Computed values

Ge2SbScSe5, sheet
functional: DFT (PBE)
remark: doubtful
CBM depth below vacuum: 4.05 eV

hexagonal NbP (P-6m2, No. 187)
functional: RPBE
remark: doubtful: it includes the strain energy of another functional's geometry
total-energy difference E − E_I41md: 8.85 meV/atom

Pt
functional: GFN1-xTB (tight binding)
cell volume per atom: 17.3 Å^3/atom
experimental value: volume = 15.08 Å³/atom (diffraction)

hexagonal AgCo (P-6m2, No. 187)
functional: DFT (PBE)
mean density of states in a window of roughly ±0.2 eV centred on EF: 1.088 states/eV per atom
Fermi velocity averaged over the Fermi surface: 3.173 10⁵ m/s
spin polarization P close to the Fermi level: -72.65 %
highest spin magnetic moment among all atomic sites: 1.870 μ_B

orthorhombic Zn5S3SeTe (Imm2, No. 44)
functional: rSCAN
cell volume per atom: 21.8 Å^3/atom

HfSnS2Se2, ultrathin sheet
functional: r2SCAN meta-GGA
remark: doubtful
CBM depth below vacuum: 6.22 eV

orthorhombic ZrSi3O8 (Fmm2, No. 42), biaxial ε∥ = -1.5%, (100) plane
functional: CHGNet 0.3.0 (machine-learned potential)
cell volume per atom: 20.6 Å^3/atom

tetragonal NbAs (I41md, No. 109), biaxial ε∥ = -1%, (001) plane
functional: DFT (PBEsol)
lowest zone-center optical phonon frequency (negative if imaginary): 148.8 cm^-1